Calculated properties

r2SCAN predicts that Cu3PSe4 [Pmn2_1] has a volume of 20 Å³/atom. In the lab, it shows a volume of 20.39 Å³/atom (diffraction).
r2SCAN predicts that Co2Rh3Pt2 [C2/m] has a volume of 14 Å³/atom.
PBEsol gives WNi4 [I4/m] a volume of 11 Å³/atom. As measured, it has a volume of 11.67 Å³/atom (diffraction).
SevenNet-l3i5 (machine-learned potential) predicts that Sc5Co4Sb [P4/mmm] has a volume of 17 Å³/atom.
r2SCAN gives Ca2Ni2Al [Immm] a volume of 20 Å³/atom.
MACE-MPA-0 (machine-learned potential) predicts that BaRhPO6 [P-31c] has a volume of 14 Å³/atom.
HSE06 predicts that InGaAl5P7 [R3m] (+1% biaxial strain in the (0001) plane) has a volume of 22 Å³/atom.
EAM (force field) predicts that PdAu [R-3m] has a volume of 16 Å³/atom.
PBEsol gives MgC2 [I4/mmm] a volume of 12 Å³/atom.
HSE06 predicts that Nb3VO8F4 [Pmm2] has a volume of 15 Å³/atom.
PBEsol predicts that BaFe2Ga5 [Immm] has a volume of 18 Å³/atom.
r2SCAN predicts that SrAuAl [Pnma] has a volume of 24 Å³/atom.
r²SCAN+SOC gives TiPt3Cu2 [Cmmm] a volume of 14 Å³/atom.
HSE06 gives SnZn5Se2Te4 [P3m1] a volume of 29 Å³/atom.
SOGGA gives PbGaF5 [C2/c] a volume of 16 Å³/atom.
HSE06 gives Zr5Al2Si3 [R-3m] a volume of 21 Å³/atom.